Simulation summary

## B2AsSb [P-4m2, #115]
PBEsol results
hole conductivity effective mass (directional harmonic mean): 0.220 m_e

## SnSi5Ge6 [P-4m2]
PET-OMAD-S (machine-learned potential) results
softest optical mode frequency at q = 0 (negative if unstable): 43.59 cm⁻¹

## ordered Sn0.25Si0.25Ge0.5 [P3m1, #156]
rSCAN results
remark: doubtful: it includes the strain energy of another functional's geometry
E_f: 0.10 eV atom⁻¹

## rock-salt SnS [Fm-3m]
PET-OMAD-S (machine-learned potential) results
remark: without LO-TO splitting
ω_max(Γ): 40 cm⁻¹

## K2HgO2 [I4/mmm, #139]
PBE+SOC results
volume: 21.1 A^3/atom
expt.: volume = 21.42 Å³/atom (diffraction)

## CdZn2O3 [Cm, #8], uniaxially strained by +1.5% along [100]
PBE results
lattice parameter along the a axis: 12.68 angstrom
cell length b: 3.363 angstrom
unit cell dimension c: 8.002 angstrom
density ρ: 5.847 g/cm^3
⟨dNN⟩: 2.033 angstrom
shortest O–neighbor distance in the first coordination shell: 1.968 angstrom

## GeSi2O6 [C222, #21], -2.25% (001) biaxial strain
rigid-ion Morse (force field) results
strain energy Es: 6.301 meV/atom
average of the two in-plane principal stresses (tension taken as positive): -3.032 GPa

## chalcopyrite silver selenogallate, -3.6% (001) biaxial strain
r2SCAN results
strain energy Es: 11.52 meV/atom
average of the two in-plane principal stresses (tension taken as positive): -2.124 GPa

## Hf2TiSnO8 [Immm]
PBEsol results
distance from hafnium to the furthest atom in its first coordination sphere: 2.083 angstrom

## ZnHfO3 [R3c], +2% biaxial strain in the (11-20) plane, other dimensions held
PBEsol results
remark: doubtful: a control may not isolate what it is meant to, or may not be quite as described
hole conductivity effective mass (directional harmonic mean): 1.427 m_e

## B2NSb [R3m, #160]
TPSS results
remark: doubtful: it includes the strain energy of another functional's geometry
E_f: 0.79 eV atom⁻¹

## tetragonal perovskite lead(II) titanate, external pressure of 8 GPa
PBE results
remark: doubtful
conduction-band effective mass: 0.73 m_e

## Ta3VO10 [Pm, #6], +1.6% (001) biaxial strain
GLLB-SC results
remark: doubtful
conduction-band effective mass: 3.26 m_e

## cubic disilver oxide, -0.8% (001) biaxial strain
HSE06 results
theoretical band gap: 1.22 eV
expt.: unstrained Ag2O (Pn-3m): band gap = 1.4 eV

## Sn2SiGeO8 [Pmmm]
SevenNet-0 (machine-learned potential) results
volume: 10.8 A^3/atom

## PdPt3GeSi3 [Pm, #6]
SevenNet-l3i5 (machine-learned potential) results
softest optical mode frequency at q = 0 (negative if unstable): -33.70 cm⁻¹